DFT results

ZrYO3 (#5), start: r²SCAN by GW (G0W0 from r2SCAN) → computed Eg 1.47 eV
Mo40B24P (#89), ISPIN = 1 by DFT-r2SCAN → computed Eg 0.00 eV
barium manganate(V) (#166) by r2SCAN+rVV10 → computed Eg 1.96 eV
Cu2Ba2O3 (#12) by r2SCANh → computed Eg 3.13 eV
Ag4ZrIr3(SO4)8 (P-1) by r2SCANh → computed Eg 2.70 eV
BaSiF6 (F-43m) by DFT-HSE06 → computed Eg 10.10 eV
La2ZnO4 (Cmce) by HSEsol → computed Eg 3.16 eV
YRhAg (Cmcm) by DFT-r2SCAN → computed Eg 0.00 eV
Pb2Sb2Te5 (#164) by G0W0 with spin-orbit coupling → computed Eg 0.21 eV
InYSe3 (#141) by DFT-HSE06 → computed Eg 1.76 eV
Sn4Pd3 (#12) by DFT-r2SCAN → computed Eg 0.00 eV
W3MoSe8 (P-6m2) by r2SCAN+rVV10 → computed Eg 1.04 eV
LaP7 (#14) by DFT-HSE06 → computed Eg 1.42 eV
ZnCu2SiSeS3 (#8) by DFT-HSE06 → computed Eg 2.32 eV
Sr2H2Te (#164) by DFT-HSE06 → computed Eg 2.41 eV
NbCu2NaS4 (#40) by DD-r2SCANH with spin-orbit coupling → computed Eg 3.29 eV
Bi2CaTe4 (#166) by DFT-HSE06 → computed Eg 1.25 eV
Sn16CdCa7O40 (#42) by DFT-HSE06 → computed Eg 2.99 eV
Ba3Fe2O6 (P21/c) by DFT-HSE06 → computed Eg 3.52 eV
bismuth diselenide (#12) by DFT-HSE06 → computed Eg 1.24 eV
InNb3O9 (P21) by DFT-HSE06 → computed Eg 4.25 eV
thallium pyrophosphate (#164) by r2SCAN+rVV10 → computed Eg 3.09 eV
K2Cs2TeO5 (#136) by r2SCANh → computed Eg 3.80 eV
HZO (#2) by evGW0 → computed Eg 6.04 eV
LaSe2 (P21/c) by DFT-HSE06 → computed Eg 0.68 eV [lab value: LaSe2 (P21/c): band gap 1.06 eV (film, optical transmission)]
SnRuPrH2 (#194) by DFT-HSE06 (remark: 4f levels left out) → computed Eg 0.00 eV
InSiTe3 (P-31m) by DD-RSH-CAM with spin-orbit coupling → computed Eg 0.92 eV
SrGeSe2 (Pmc21) by r2SCAN+rVV10 → computed Eg 0.95 eV
Nb2Ti2C3N (#166) by DFT-r2SCAN → computed Eg 0.00 eV
LiTi7Al24 (P4/mmm) by DFT-r2SCAN → computed Eg 0.00 eV
Al2BiS4 (#126) by r2SCAN+rVV10 → computed Eg 2.94 eV
Pd4Mo (#166) by DFT-r2SCAN → computed Eg 0.00 eV